First-principles data

Calculations on a sheet of SnVSe4 (-0.8% in-plane biaxial strain) with PBEsol yield a computed energy gap of 0.00 eV.
With BLYP, we obtain for NiCoVSi3 (#160) (+1.2% [0001] uniaxial strain) a computed energy gap of 0.00 eV.
When unstrained Si3N4 (amorphous) is measured, the band gap is 5.0 eV (stoichiometric). With HSE06, we obtain for beta-Si3N4 (-1.5% [0001] uniaxial strain) a computed energy gap of 5.96 eV.
With r²SCAN, we obtain for Ag2Mg3Li3 (#38) (ε_biax = +2% in the (001) plane) a computed energy gap of 0.00 eV.
In experiments on unstrained SnZnO3 (R3c), the band gap is 3.4 eV. Calculations on LiNbO3-type SnZnO3 (-2% [11-20] uniaxial strain) with PBE0@PBE yield a computed energy gap of 3.80 eV.
Calculations on ZrTi3O8 (C222) (+1.2% shear strain between [100] and [010]) with r²SCAN (remark: doubtful: the cells may differ in a second way, such as a distortion that only some of them made, so their differences needn't come from the stated change) yield a computed energy gap of 2.66 eV.
With PBEsol, we obtain for Cr2W2ZrHf (#44) (+1.6% [010] uniaxial strain) a computed energy gap of 0.00 eV.
Calculations on a sheet of SnMgO2 with PBE yield a computed energy gap of 2.46 eV.
Measurements on Si (diamond cubic, Fd-3m) find a band gap of 1.1 eV. With LDA, we obtain for Si (P63/mmc) a computed energy gap of 0.00 eV.
With r²SCAN, we obtain for berthierite (FeSb2S4) a computed energy gap of 0.53 eV.
With HSE06@PBE, we obtain for KLaHf2O6 (Fm-3m) (remark: doubtful) a computed energy gap of 6.28 eV.
Calculations on Ta2Zn2O7 (#227) with PBE yield a computed energy gap of 1.62 eV.